Calculated properties

Task: estimate the B3LYP result for SbBN₂ (No. 12) (biaxial ε∥ = -2.4%, (100) plane).
Answer: calculated band gap 0.91 eV

Task: estimate the SCAN result for ordered Ta₀.₅Nb₀.₅HfSi₂ (No. 47).
Answer: calculated band gap 0.00 eV

In experiments on unstrained PbSnF4 (fluorite, Fm-3m), the band gap is 3.5 eV (quenched to room temperature).
Q: What does HSE06@PBE give for PbSnF₄ (No. 20) (biaxial ε∥ = +1%, (010) plane)?
A: The calculated band gap is 4.17 eV.

Task: estimate the LAK result for ordered InTe₀.₃₇₅Se₀.₃₇₅S₀.₂₅ (No. 6) (biaxial ε∥ = +1%, (001) plane).
Answer: calculated band gap 0.81 eV

Experimentally, BP (F-43m) has a band gap of 2.0 eV (300 K).
Task: estimate the PBE0 result for zinc-blende BP.
Answer: calculated band gap 2.82 eV

When WTe2 (1T' monolayer, Pmn21) is measured, the band gap is 0.06 eV (monolayer, film, doped, ARPES).
Q: What does HSEsol give for 1T-WTe₂?
A: The calculated band gap is 0.00 eV.

Task: estimate the PW91 result for C₃Si₅ (No. 38).
Answer: calculated band gap 0.00 eV

Task: estimate the AM05 result for ordered Ge₀.₂₅Si₀.₇₅O₂ (No. 12).
Answer: calculated band gap 3.85 eV